{"formula": "tetrataenite (NiFe)", "case": "-1.5% uniaxial strain parallel to [100]", "expt.": "unstrained NiFe (alloy, Fm-3m): saturation moment per atom = 1.64 μB (magnetic induction)", "xc": "TPSS", "net magnetic moment μ [Bohr magnetons per atom]": 1.62}
{"formula": "ZrV2O4", "sg": "Imma", "xc": "r2SCAN", "net magnetic moment μ [Bohr magnetons per atom]": 0.00}